Computed values

- hexagonal Ga2 In1 N3 in P6_3mc, -1% biaxial strain parallel to (0001): DFT-PBE lattice constant a 3.302 Å, lattice constant c 16.49 Å, density 6.319 g/cm³, mean distance to the nearest neighbour 1.988 Å, shortest distance from N to its first shell of neighbours 1.941 Å, longest distance from N to its first shell of neighbours 2.193 Å
- Ga3Al2InN6 in P31m: DFT-PBEsol volume 11.6 Å³/atom
- monoclinic Hf1 Se4 Zr1 in P2_1/m: PET-OMAD-S (machine-learned potential) volume 26.0 Å³/atom
- trigonal ZnS (zinc monosulfide) in P3m1: revPBE volume 21.2 Å³/atom; vs experimental value: ZnS (16-layer polytype, P63mc): volume = 19.78 Å³/atom (diffraction)
- orthorhombic Mo2 Nb1 Ti1 in Imm2, under uniaxial strain of +1.6% in the [100] direction: DFT-PBE volume 16.5 Å³/atom
- orthorhombic Ag2 Cd1 Tl1 in Pmm2, under uniaxial strain of -2% in the [100] direction: DFT-PBE (remark: doubtful) mean Fermi velocity 9.654 10⁵ m/s, energy relative to the unstrained cell 1.477 meV/atom
- K4CdP2 in R-3m, +3% uniaxial strain along [0001], other dimensions held: revPBE+D3(BJ) computed smallest direct gap 1.078 eV
- MgCr2O4 in I41/amd: PBE+U lattice constant a 6.005 Å, lattice constant c 8.424 Å; vs experimental value: a = 5.892, c = 8.317 Å (diffraction)
- cubic As2 Sn3 in Pn-3m: DFT-PBEsol lattice constant a 6.699 Å, density 5.590 g/cm³, mean distance to the nearest neighbour 2.901 Å
- IrPtSi2 in Pmn21, +1% uniaxial strain along [100]: r2SCAN+SOC computed band gap 0.00 eV
- rhombohedral K1 La1 O2 in R-3m, +2.4% biaxial strain parallel to (10-10): TASK computed band gap 5.29 eV
- SnGeSeTe in Pmm2, +0.75% biaxial strain in the (001) plane: PET-MAD-S 1.6 (machine-learned potential) volume 29.1 Å³/atom
- tetragonal O6 Sn1 Sr1 Ta2 in P4/mmm: DFT-PBEsol density of states within about 0.2 eV of the Fermi level 0.387 states/eV per atom
- tetragonal Mg1 Pd1 in P4/mmm: DFT-PBEsol bulk modulus 108 GPa
- rhombohedral N2 Ti1 Zr1 in R-3m: DFT (r2SCAN) volume 10.8 Å³/atom
- cubic LaB6 (lanthanum hexaboride) in Pm-3m: DFT-PBEsol lowest optical phonon at the zone centre (negative if imaginary) 185.5 cm⁻¹
- tetragonal Fe1 Mn1 Ni2 in P4/mmm, -2% biaxial strain parallel to (001): RPBE density of states within about 0.4 eV of the Fermi level 0.958 states/eV per atom, largest spin moment on one atom 3.103 μB, energy relative to the unstrained cell 6.539 meV/atom, mean in-plane stress, positive in tension -4.536 GPa
- ZrSnS4, sheet: hybrid DFT (HSE06) ionization energy 7.25 eV
- Ge5Si in Imm2, +1.5% biaxial strain in the (001) plane: PET-OMAD-S (machine-learned potential) (remark: without LO-TO splitting) highest zone-center phonon frequency 371 cm-1
- face-centered cubic titanium: MEAM (force field) elastic Debye temperature 390.4 K; vs experimental value: Ti (α, hcp, P63/mmc): Debye temperature = 426 K
- trigonal Ge1 Si3 Sn2 in P3m1: rev-vdW-DF2 volume 25.5 Å³/atom
- tetragonal rutile tin(IV) oxide, under uniaxial strain of -3% in the [001] direction: DFT-PBEsol (remark: without LO-TO splitting) highest zone-center phonon frequency 740 cm-1; vs experimental value: unstrained SnO2 (rutile, P42/mnm): highest zone-centre phonon = 776 cm⁻¹ (B2g Raman)
- tetragonal C1 Ge1 Pb2 in P-4m2: PET-OMAD-S (machine-learned potential) elastic constant C44 21.53 GPa
- HfZr3S8 in Amm2: DFT-PBEsol mean electron effective mass 0.16 m_e
- Cr1 Ge1 Te3, two-dimensional (2D) nanosheet, +2% equibiaxial in-plane strain: DFT-PBE ionization energy 5.19 eV
- rhombohedral Ta1 W3 in R-3m: DFT-PBE density of states within about 0.4 eV of the Fermi level 1.034 states/eV per atom
- rhombohedral Cd1 Mg6 Se3 Te4 in R3m: DFT (LDA) formation energy -0.88 eV/atom
- rhombohedral Ge3 N8 Sn3 in R3: PBE+D3 volume 13.4 Å³/atom
- orthorhombic Al1 N3 Sc2 in Immm: DFT (r2SCAN) (remark: without LO-TO splitting) highest zone-center phonon frequency 639 cm-1
- Cd2SnMgO4 in P4mm, at 2.5 GPa: DFT-PBE change in volume -6.243 %
- rhombohedral Al1 In1 N2 in R-3m: DFT (r2SCAN) computed band gap 2.48 eV; vs experimental value: Al0.5In0.5N (alloy, wurtzite, P63mc): optical gap = 2.56 eV (film, sputtered on sapphire, degenerate n-type 10^20-10^21 cm-3, Burstein-Moss shifted)
- cubic Fe1 Ni6 V1 in Fm-3m: DFT-PBEsol formation energy -0.12 eV/atom